Computed values

- Li2TeF6 (P-31m), P-31m order with 67% unlike pairs: HSE06 cell length a 5.044 Å, unit-cell edge length c 4.719 Å, theoretical density 4.080 g cm⁻³, mean nearest-neighbour (NN) spacing 2.034 Å
- Fe5Si (P-3m1), -1% biaxial strain in the (0001) plane: PET-OMat-S (machine-learned potential) volume 11.0 A^3/atom
- SnLi4S4 (I-42m): r2SCAN incompressibility 23 GPa
- TiCoGe (P-62m), at 10 GPa: PBEsol reflectance at 589 nm 56.11 %, RI at 589 nm 3.610, RI at 193 nm 1.874, absorption index k at 193 nm 2.140
- Rh2NiHf3 (P4/mmm): AM05 density of states within about 0.2 eV of the Fermi energy 0.905 states/eV per atom
- Mo2NbSe2Te4 (P3m1): HSE12s computed band gap Eg 0.00 eV
- IrNiSi (P4/nmm): HSE06 (remark: doubtful: it includes the strain energy of another functional's geometry) enthalpy of formation -0.56 eV/atom
- Ti3Ca4O10 (I4/mmm), at 20 GPa: rigid-ion Morse (force field) volume 10.7 A^3/atom
- Pt2Co3Si5 (P4/mmm): r2SCAN+rVV10 enthalpy of formation -0.21 eV/atom
- LaNiRuSn2 (P4/nmm): HSE06 (remark: doubtful: it includes the strain energy of another functional's geometry) enthalpy of formation -0.61 eV/atom
- Bi2In3Cu2 (C2/m), on the lattice of Cu2In3Sn2: HSE12 density of states within about 0.2 eV of the Fermi energy 0.302 states/eV per atom
- Ga2MnSe4 (I-4), spins parallel: PBEsol volume 24.1 A^3/atom [measured: Ga2MnSe4 (I-4): volume = 24.76 Å³/atom (diffraction)]
- NiCs2BrCl5 (I4mm), +1.2% biaxial strain in the (001) plane: r2SCAN energy difference ΔE with respect to the unstrained lattice 0.288 meV/atom, mean in-plane stress σ∥ (positive = tensile) 0.224 GPa
- ordered Mg0.4Zn0.6S (I-4m2): PBEsol volume 20.5 A^3/atom
- Ag3LiNaKP2 (R3m): PET-MAD-S 1.6+D3(BJ) (machine-learned potential) volume 21.6 A^3/atom
- tetragonal scheelite VBiO4, -3% uniaxial strain along [001]: r2SCANh computed band gap Eg 3.18 eV